First-principles data

formula & symmetry & case & theory & remark & bulk modulus B [GPa] & measured \\
\hline
BeCu3O4 & P-43m & - & SevenNet-0 (machine-learned potential) & doubtful: the cell is unstable against strain in DFT & 142 & - \\
ordered Sn0.2Ge0.2Si0.6 & C2/m & - & MACE-MPA-0 (machine-learned potential) & - & 72 & - \\
Co2PtCu & P4mm & - & EAM (force field) & - & 173 & - \\
LaAuGa & P63/mmc & - & SevenNet-l3i5 (machine-learned potential) & - & 65 & - \\
InGaAlSb3 & P3m1 & - & PET-MAD-S 1.6 (machine-learned potential) & - & 47 & - \\
Nb4Ru5Pt & C2/m & - & DFT (r2SCAN) & - & 255 & - \\
ordered Mg0.5Hg0.5PbAs2 & I-4 & - & GAM & - & 33 & - \\
Mn2AgAl3 & P4/mmm & - & PET-OMat-S (machine-learned potential) & - & 119 & - \\
NpSe & Pm-3m & - & DFT-PBEsol & - & 95 & NpSe (Fm-3m): bulk modulus = 60 GPa \\
LiSb3O4Br2 & Amm2 & - & DFT-PBEsol & - & 52 & - \\
Cd3PbSe4 & Pm-3m & on the lattice of Cd3PbS4 & DFT-PBEsol & - & 110 & - \\
YGaPbSi & P4/mmm & - & SevenNet-l3i5 (machine-learned potential) & - & 59 & - \\